Calculated properties

Within r²SCAN, Sr2NiRuIn4 (Amm2) is found to have an elastic constant C11 of 101 GPa, an elastic constant C12 of 61.0 GPa, an elastic constant C13 of 30.5 GPa, an elastic constant C22 of 93.8 GPa, an elastic constant C23 of 33.9 GPa and an elastic constant C33 of 56.9 GPa.

Within r2SCAN+rVV10, CsNiUSe3 (Cmcm) is found to have a Ni-projected spin moment magnitude from a calculation with spin-orbit coupling of 0.79 μ_B, a U-projected spin moment magnitude from a calculation with spin-orbit coupling of 1.79 μ_B and a total spin magnetization with SOC of 0.91 μB per formula unit.

Within r²SCAN, Tb2FeC4 (Ibam) is found to have a principal component of the electric field gradient at the iron site of -7.64 ×10²¹ V/m² and an EFG asymmetry parameter η at the Fe site of 0.29.

Y2MnNi3Ga4 (P-4m2) was studied in r²SCAN, where its ΔE_f equals -0.56 eV per atom.

Y5Rh4Sn (P4/mmm) was studied in r²SCAN, where its hyperbolic bandwidth equals 0.00 eV and its mean imaginary part of the interband dielectric function from 800 to 2500 nm equals 40.

Ac2RhSi3 (Fmmm) was studied in r²SCAN, where its D(E_F) equals 0.28 per eV per atom.

Within r²SCAN, Zr3IrAu2Zn3 (P-62m) is found to have a mean imaginary part of the interband dielectric function from 800 to 2500 nm of 34.

Within r2SCAN with spin–orbit coupling, CsGa3(SeO3)2F6 (P63mc) is found to have a valence-band spin splitting of 0.00 meV and a SOC-induced conduction-band spin splitting of 10 meV.

Experiment gives CsNaSnF6 (Pbcn) a volume of 17.40 Å³/atom (diffraction). Within r²SCAN, CsNaSnF6 (P312) is found to have an atomic volume of 20.5 Å3/atom.

Within r²SCAN, Sc2ZrPd4Ge4 (Immm) is found to have a 3d orbital population per Sc atom (occupied states) of 1.8, a band center ε_3d − E_F of occupied Sc states of -2.17 eV, a 4d orbital population per Zr atom (occupied states) of 3.0, a band center ε_4d − E_F of occupied Zr states of -2.05 eV, a 4d orbital population per Pd atom (occupied states) of 9.2 and a band center ε_4d − E_F of occupied Pd states of -3.80 eV.

CoPdP (P4/nmm) was studied in r²SCAN, where its dip position in the reflection spectrum equals 430 nm and its dip reflectance equals 38 %.

VBrCl (P3m1) was studied in r2SCAN+U+rVV10, where its 3d orbital population per V atom (occupied states) equals 3.7, its occupied V 3d band center relative to the valence band maximum equals -0.94 eV, its 4p orbital population per Br atom (occupied states) equals 5.4, its occupied Br 4p band center relative to the valence band maximum equals -3.29 eV, its 3p orbital population per Cl atom (occupied states) equals 5.5 and its occupied Cl 3p band center relative to the valence band maximum equals -4.03 eV.